Calculated properties

In the lab, Zn3As2 (I41/acd) shows a band gap of 1.0 eV.
Task: estimate the B3LYP result for Zn$_3$As$_2$ (space group P4$_2$/nmc, no. 137) (on the r2SCAN structure).
Answer: computed E$_g$ 0.8 eV

In experiments on KI (Fm-3m), the band gap is 6.2 eV (B1 (NaCl-type)).
Q: What does HSE give for KI (space group Fm$\bar{3}$m, no. 225)?
A: The computed E$_g$ is 4.9 eV.

Task: estimate the GGA-PBEsol result for hexagonal CuS.
Answer: magnetization M 0.0 μB/atom

As measured, V2C (Pbcn) has a = 4.567, b = 5.744, c = 5.026 Å (diffraction, on the paper's own axes).
Task: estimate the BEEF-vdW result for V$_2$C (space group Pbcn, no. 60).
Answer: unit cell dimension a 4.545 Å, b 5.746 Å and lattice parameter c 5.027 Å

In experiments on TiMn2 (P63/mmc), the volume is 13.38 Å³/atom (diffraction).
Q: What does r2SCAN0 give for TiMn$_2$ (space group P6$_3$/mmc, no. 194)?
A: The V/N is 18 A^3/atom.

Measurements on Na3PS4 (P-421c) find a = 6.952, c = 7.076 Å (tetragonal).
Q: What does PBE0 give for tetragonal Na3PS4 (space group P-421c)?
A: The unit cell dimension a is 6.967 Å and the lattice parameter c is 7.114 Å.

Q: What does LAK give for 9R-BaRuO3 (space group R-3m)?
A: The local spin moment on Ru is 1.25 Bohr magnetons.

Experimentally, Mn3O4 (I41/amd) has a volume of 11.22 Å³/atom (diffraction).
Task: estimate the rVV10 result for Mn$_3$O$_4$ (space group I4$_1$/amd, no. 141).
Answer: V/N 11 A^3/atom

Task: estimate the PBE0 result for Cs$_3$As (space group P6$_3$cm, no. 185).
Answer: ΔH$_f$ -0.3 eV/atom

As measured, MgH2 (P42/mnm) has a volume of 10.27 Å³/atom (diffraction).
Q: What does BLYP give for tetragonal MgH$_2$?
A: The V/N is 10 A^3/atom.

As measured, Ca3Al2Si3O12 (Ia-3d) has a volume of 10.38 Å³/atom (205 K, diffraction).
Task: estimate the BLYP result for Ca3Al2Si3O12 (space group Ia-3d).
Answer: V/N 11 A^3/atom

Q: What does AM05 give for Rh$_2$Si (space group Pnma, no. 62)?
A: The local spin moment on Rh is 0.00 Bohr magnetons.

Experiment gives SrTiO3 (Pm-3m) an electronic permittivity of 6.1 (refractive index squared).
Q: What does PBE+D3 give for cubic SrTiO$_3$ (space group Pm$\bar{3}$m, no. 221)?
A: The electronic contribution to the dielectric constant is 6.25.

Experimentally, YNiSi3 (Amm2) has a volume of 16.59 Å³/atom (diffraction).
Task: estimate the LAK result for YNiSi$_3$ (space group Cmmm, no. 65).
Answer: V/N 17 A^3/atom

Measurements on Ni2SiO4 (Pnma) find an ordered moment of 2.08 μB (for Ni, 2 K, neutron powder diffraction).
Q: What does HSE06+D3 give for Ni$_2$SiO$_4$ (space group Fd$\bar{3}$m, no. 227) (remark: D3 may have made this false)?
A: The local spin moment on Ni is 1.71 Bohr magnetons.

Task: estimate the HISS result for rhombohedral perovskite CsGeCl$_3$ (on the r2SCAN+rVV10 structure).
Answer: computed minimum direct band gap 2.77 eV